Computed values

Cd4SSeTe2 (space group Pm); r2SCAN+D3(BJ); mean atomic volume: 30.5 Å3/atom
TiNiGe2Si2 (space group F222); PBE; mean atomic volume: 14.6 Å3/atom
In3AlO6 (space group Cm); MACE-MPA-0+D3(BJ) (machine-learned potential); mean atomic volume: 13.0 Å3/atom
Bi (space group P4/nmm), under 1.5 GPa pressure; r²SCAN (remark: doubtful); mean atomic volume: 33.6 Å3/atom; vs measured: Bi (R-3m) at ambient pressure: volume 35.38 Å³/atom (diffraction)
AgCu2Al (space group P-6m2); EAM (force field); mean atomic volume: 14.6 Å3/atom
Zr3Hf (space group Pm-3m); PBE; mean atomic volume: 23.0 Å3/atom
RuCo2PtAl4 (space group Cmmm), -1.5% biaxial strain parallel to (001); SevenNet-0 (machine-learned potential); mean atomic volume: 12.7 Å3/atom
rhombohedral BiFeO3 (space group R3c); r²SCAN; mean atomic volume: 12.4 Å3/atom; vs measured: volume 12.36 Å³/atom (296 K, diffraction)
Pb2ZrTiO6 (space group P4mm); MACE-MPA-0 (machine-learned potential); mean atomic volume: 14.7 Å3/atom
LiCu2P2 (space group I4/mmm), -1.2% strain applied along the [001] axis; LDA; mean atomic volume: 13.5 Å3/atom; vs measured: unstrained LiCu2P2 (I4/mmm): volume 14.43 Å³/atom (diffraction)
α-quartz SiO2 (space group P3221); PBEsol; mean atomic volume: 12.9 Å3/atom; vs measured: volume 12.62 Å³/atom (diffraction)
Ba2NbTiO6 (space group P4/mmm); PBEsol; mean atomic volume: 13.2 Å3/atom
FeTaSe2Te2 (space group P-6m2); rVV10; mean atomic volume: 23.7 Å3/atom
FeMnSSe (space group R3m); MACE-MPA-0 (machine-learned potential); mean atomic volume: 17.5 Å3/atom
FePt5 (space group P-3m1); SevenNet-l3i5 (machine-learned potential); mean atomic volume: 14.8 Å3/atom
In2B3As5 (space group Imm2); r²SCAN; mean atomic volume: 18.7 Å3/atom
AuIn2 (space group Fm-3m), -0.5% biaxial strain parallel to (001); PBEsol+D3(BJ); mean atomic volume: 22.3 Å3/atom; vs measured: unstrained AuIn2 (Fm-3m): volume 22.91 Å³/atom (diffraction)
PbSiO3 (space group Pm-3m), +1.6% biaxial strain in the (111) plane; PET-OMat-S (machine-learned potential); mean atomic volume: 10.8 Å3/atom; vs measured: unstrained PbSiO3 (P2/c): volume 14.79 Å³/atom (diffraction)
HfVO4 (space group Pc); PBE; mean atomic volume: 10.8 Å3/atom
Pd; MEAM (force field); mean atomic volume: 14.7 Å3/atom; vs measured: volume 14.71 Å³/atom (diffraction)
B2NP (space group P-6m2); PBE+D3(BJ); mean atomic volume: 13.1 Å3/atom
vacancy-ordered double perovskite Cs2PbCl6, under 1.5 GPa pressure; PW91; mean atomic volume: 31.0 Å3/atom; vs measured: Cs2PbCl6 (Fm-3m) at ambient pressure: volume 31.38 Å³/atom (diffraction)
anatase TiO2 (space group I41/amd), +0.5% uniaxial strain along [110]; PBEsol; mean atomic volume: 11.4 Å3/atom; vs measured: unstrained TiO2 (I41/amd): volume 11.36 Å³/atom (diffraction)
alpha-GaPO4 (space group P3_121), +2.4% biaxial strain parallel to (0001); PET-OMat-S+D3(BJ) (machine-learned potential); mean atomic volume: 13.4 Å3/atom; vs measured: unstrained GaPO4 (P3121): volume 12.74 Å³/atom (293 K, diffraction)
D023 MnPd3; SevenNet-l3i5 (machine-learned potential); mean atomic volume: 15.3 Å3/atom; vs measured: volume 14.83 Å³/atom (diffraction)
Ga3YN4 (space group Cm); GFN1-xTB (tight binding) (remark: doubtful: it relaxed to a cell whose proportions differ from the given one's by over 8%); mean atomic volume: 11.4 Å3/atom
cubic RbGeI3, under 1.5 GPa pressure; r²SCAN; mean atomic volume: 39.1 Å3/atom; vs measured: RbGeI3 (Pm-3m) at ambient pressure: volume 43.07 Å³/atom (diffraction)
ScNbO4 (space group Cmmm), -2.4% biaxial strain parallel to (010); MACE-MPA-0 (machine-learned potential); mean atomic volume: 11.8 Å3/atom
Ga2TeSe (space group P6_3mc), -1.5% biaxial strain parallel to (0001); PET-MAD-S 1.6+D3(BJ) (machine-learned potential); mean atomic volume: 26.6 Å3/atom
CoAg2Cu2 (space group R3m); EAM (force field); mean atomic volume: 14.2 Å3/atom
epsilon1-Cu3Ge; PBE; mean atomic volume: 13.0 Å3/atom
La4C2N5 (space group C2/m); PBE; mean atomic volume: 14.8 Å3/atom